Calculated properties

Task: estimate the HSE06 result for a neutral O vacancy in Sr3In2(AsO4)4 (space group P21/c) (O-rich).
Answer: energy of formation 2.34 eV

Task: estimate the r2SCAN result for defect chalcopyrite cadmium indium telluride.
Answer: calculated E_gap 1.35 eV
Experimentally, it has a band gap of 1.27 eV (optical absorption).

Q: What does DD-r²SCANH with spin-orbit coupling give for BaCu2S2 (space group I4/mmm)?
A: The calculated E_gap is 1.46 eV.
In the lab, BaCu2S2 (phase not stated) shows a band gap of 2.3 eV.

Task: estimate the r2SCAN result for Al16ZnSr7Si16O64 (space group No. 1).
Answer: crystallographic density D_x 3.03 g/cm^3, signed distance to the hull of all other phases (positive above) 27 meV per atom and atomization energy per atom 6.36 eV/atom

Task: estimate the r²SCAN+U result for Mn3Sr4O10 (space group No. 64).
Answer: bulk elastic modulus 116 GPa

Q: What does r²SCAN+U give for ScPO4 (space group Pnma)?
A: The volume per atom is 12.9 Å3/atom.
Experimentally, ScPO4 (I41/amd) has a volume of 10.43 Å³/atom (diffraction).

Task: estimate the HSE06 result for Sn2Ra3S7 (space group No. 14).
Answer: calculated minimum direct energy gap 3.18 eV and calculated band gap with SOC 3.13 eV

Task: estimate the r²SCAN+rVV10 result for MgTl2Se2 (space group No. 166) (element: Se).
Answer: E_f(V_Se) at the surface 3.18 eV

Q: What does r²SCANh give for Y4C7 (space group P21/c)?
A: The calculated minimum direct energy gap is 1.34 eV, the crystallographic density D_x is 4.60 g/cm^3 and the signed distance to the hull of all other phases (positive above) is -51 meV per atom.

Q: What does HSE06 give for K2RuONCl5 (space group Pnma)?
A: The calculated minimum direct energy gap is 3.32 eV.

Q: What does a Pourbaix diagram (r²SCAN, with tabulated energies of ions and oxides) give for Ca23PdHf4O32 (space group Cmmm) (pH: 7)?
A: The energy above the Pourbaix hull at pH = 7 and E = 1.23 V is 0.56 eV/atom, the atomic fraction lost to dissolution or gas evolution at pH 7 and 1.23 V (excluding O and H) is 82 % and the Pilling–Bedworth ratio for the O-containing solids formed at pH 7 and 1.23 V is 0.2.

Q: What does r2SCAN give for ordered CdSiAs0.5P1.5 (space group No. 5)?
A: The heat of formation is -0.27 eV/atom.

Q: What does r²SCAN+U give for nickel perchlorate (Ni(ClO4)2) (space group No. 148) (remark: the magnetic order is undecided)?
A: The maximum local magnetic moment is 1.74 μ_B, the saturation magnetisation μ_0M_s is 0.16 T and the E(lowest non-FM order) − E(FM) is 0.0 meV per magnetic atom.

Task: estimate the r²SCAN+rVV10 result for GaY3N2 (space group No. 194).
Answer: total magnetic moment per atom 0.00 μB/atom

Q: What does r²SCAN+rVV10 give for Sn4In7Cd4NiAs16 (space group No. 82)?
A: The G-modulus is 26 GPa and the Young's modulus E is 68 GPa.

Task: estimate the r2SCAN result for In5Bi3O12 (space group No. 230).
Answer: volume per atom 14.5 Å3/atom

Task: estimate the r²SCAN+rVV10 result for Ce3Au6Sn5 (space group Pmmn) (remark: the magnetic order is undecided).
Answer: total magnetic moment per atom 0.08 μB/atom

Q: What does r2SCAN give for the (11-23) face of Hf6ON (space group No. 148)?
A: The γ_surf is 2.06 J/m².

Q: What does r2SCAN give for MgPt7S8O32 (space group No. 2)?
A: The G-modulus is 11 GPa and the Young's modulus E is 30 GPa.

Q: What does PBEsol give for Mg6Ir (space group Cmcm)?
A: The total magnetic moment per atom is 0.00 μB/atom.

Task: estimate the HSE06, as a correction to r²SCAN+rVV10 result for the (100) face of SrGeSe2 (space group No. 14).
Answer: ionization energy (HSE06) 6.53 eV and E_vac − E_C (HSE06) 4.34 eV

Task: estimate the r²SCAN+rVV10 result for BiLiS2 (space group No. 166).
Answer: volume per atom 21.2 Å3/atom

Task: estimate the BEEF-vdW, on RPBE's structures result for the (0001) face of VTi4Si3 (space group No. 162) (slab: large).
Answer: H adsorption energy (BEEF-vdW) -1.29 eV, S adsorption energy (BEEF-vdW) -3.22 eV and BEEF-vdW adsorption energy difference (H minus S) 1.93 eV

Task: estimate the r2SCAN result for Pt5MgSi (space group No. 123).
Answer: total magnetic moment per atom 0.00 μB/atom